Calculated properties

formula; space group; theory; ΔH_f [eV atom⁻¹]; observed
rhombohedral CdHfN2; R-3m; MACE-MPA-0 (machine-learned potential); -0.81; -
hexagonal Zr2In; P6_3/mmc; PET-OMAD-S (machine-learned potential); -0.31; -
LaScIn2N4; Cmmm; r²SCAN+D3(BJ)-ATM+SOC; -0.84; -
A15 Mo3Si; Pm-3n; HSE; -0.34; formation enthalpy = -118.4 kJ/mol (298 K, thermochemical tables)
tetragonal Cd2SnSiSb4; I-42m; GGA-PBEsol; 0.08; -
Hf2GeSiO8; C2/m; r²SCAN; -2.92; -
orthorhombic Al4AsP3; Amm2; r²SCAN; -0.71; -
triclinic RbCdBiBr3Cl3; P1; r²SCAN; -1.41; -